DFT results

PBE run on InSe (space group R3m), freestanding sheet, layer count 1 finished: theoretical energy band gap = 1.7 eV [experiment: InSe (gamma, layered, R3m): optical gap 1.48 eV (few layers, 5 layers, 300 K, photoluminescence)]
PBEsol run on (100) ferroelectric orthorhombic HfO2 surface, 7.8 Å thin film (remark: doubtful: the cells may differ in a second way, such as a distortion that only some of them made, so their differences needn't come from the stated change) finished: theoretical energy band gap = 4.1 eV [experiment: bulk HfO2 (monoclinic, P21/c): band gap 5.8 eV]
PBEsol run on Co2CuNaO4 (space group P-1) (remark: doubtful: it relaxed to a cell whose proportions differ from the given one's by over 8%) finished: theoretical energy band gap = 0.4 eV
HSEsol run on wurtzite InN (space group P63mc), (11-20) surface, 5.4 Å film finished: theoretical energy band gap = 1.2 eV [experiment: bulk InN (P63mc): band gap 0.7 eV (photoluminescence)]
LDA run on ordered Hf0.5Ti0.5O2 (space group Pc) finished: theoretical energy band gap = 2.8 eV [experiment: Hf0.5Ti0.5O2 (orthorhombic, Pbcn): optical gap 3.42 eV (film, annealed, indirect allowed transition, XPS Hf:Ti 0.38:0.62, optical absorption)]
LDA run on MoAsI (space group R3m) finished: theoretical energy band gap = 0.0 eV
PBE run on (10-11) PtAs2 surface (space group P-3m1), 7.8 Å thin film finished: theoretical energy band gap = 0.0 eV [experiment: bulk PtAs2 (Pa-3): band gap 0.55 eV]
PBE run on (101) tetragonal Pt2Si surface, 9.9 Å thin film finished: theoretical energy band gap = 0.0 eV
PBEsol run on (110) SnCa3H2 surface (space group Cmcm), 20.7 Å thin film finished: theoretical energy band gap = 0.2 eV
HSE06@PBE run on ordered Cd0.25Hg0.5Zn0.25S (space group Cm) finished: theoretical energy band gap = 1.2 eV
revPBE+D3(BJ) run on PbCs2GeI6 (space group P4/m) finished: theoretical energy band gap = 0.9 eV
HSE06@PBE run on Sn2GeZnO4 (space group Pm) finished: theoretical energy band gap = 1.3 eV